DFT results

[r2SCAN] cubic RuO2 [#205]: bulk modulus = 312 GPa; vs lab value: bulk modulus 399 GPa (cubic Pa-3)
[MACE-MPA-0 (machine-learned potential)] tetragonal Be3MgO4 [#121]: bulk modulus = 173 GPa
[SevenNet-l3i5 (machine-learned potential)] hexagonal Hf4AlN3 [#194]: bulk modulus = 175 GPa
[PET-OMat-S (machine-learned potential)] orthorhombic Fe4Co2PtNi [#38]: bulk modulus = 181 GPa
[PBEsol] tetragonal ZrNbN2 [#123]: bulk modulus = 298 GPa
[MACE-MPA-0 (machine-learned potential)] rhombohedral FeAu4 [#166]: bulk modulus = 128 GPa
[PET-OMat-S (machine-learned potential)] orthorhombic ZrTaSiGe [#31]: bulk modulus = 102 GPa
[MACE-MPA-0 (machine-learned potential)] rhombohedral ordered Sc0.8Al0.2N [#166]: bulk modulus = 209 GPa
[PET-OMat-S+D3(BJ) (machine-learned potential)] Y2AlVO7 [Cm]: bulk modulus = 117 GPa
[SevenNet-l3i5 (machine-learned potential)] B2 RuGa: bulk modulus = 200 GPa
[MACE-MPA-0 (machine-learned potential)] monoclinic Ag9In2Sn [#10]: bulk modulus = 69 GPa
[PET-MAD-S 1.6 (machine-learned potential)] tetragonal K2TaVO6 [#123]: bulk modulus = 187 GPa
[PET-OMat-S (machine-learned potential)] In3P2Sb [P3m1]: bulk modulus = 47 GPa
[PBE] hexagonal MoPb2 [#180]: bulk modulus = 89 GPa
[PET-MAD-S 1.6 (machine-learned potential)] rhombohedral Ta2Nb2MoC5 [#166]: bulk modulus = 261 GPa
[PBE] cubic LaTe [#225], at the lattice parameters of YTe: bulk modulus = 103 GPa; vs lab value: unstrained LaTe (Fm-3m): bulk modulus 55 GPa
[PBE] trigonal ordered Ga0.5Al0.5Sb [#156]: bulk modulus = 47 GPa
[PET-OMat-S (machine-learned potential)] tetragonal SnPbGe2 [#115]: bulk modulus = 41 GPa
[SevenNet-0 (machine-learned potential)] rhombohedral Rb4AsF [#166]: bulk modulus = 18 GPa
[LDA] SnBrI [P3m1]: bulk modulus = 20 GPa
[PBE] trigonal Sc2InN3 [#164]: bulk modulus = 187 GPa
[PET-OMAD-S (machine-learned potential)] hexagonal TlBi2 [#191]: bulk modulus = 45 GPa
[rigid-ion Morse (force field)] MgZr2O5 [Cmcm]: bulk modulus = 162 GPa
[PBEsol] tetragonal HfNbCN [#123], at the lattice parameters of TiNbCN: bulk modulus = 442 GPa
[PBE+D3(BJ)] tetragonal ZnSe [#129]: bulk modulus = 31 GPa; vs lab value: ZnSe (F-43m): bulk modulus 64 GPa
[optB88-vdW] trigonal ordered Ga0.5Al0.5As0.5Sb0.5 [#156]: bulk modulus = 54 GPa
[MACE-MPA-0 (machine-learned potential)] cubic RhMn [#221]: bulk modulus = 192 GPa
[PBEsol] tetragonal ordered HfSn0.5Si0.5O4 [#119]: bulk modulus = 212 GPa
[LDA] sulvanite Cu3NbS4: bulk modulus = 51 GPa
[r2SCAN] cubic TaV3C4 [#221]: bulk modulus = 320 GPa
[MACE-MPA-0 (machine-learned potential)] cubic MgCuAl4O8 [#216]: bulk modulus = 180 GPa
[RPBE] cubic RuGe [#221]: bulk modulus = 202 GPa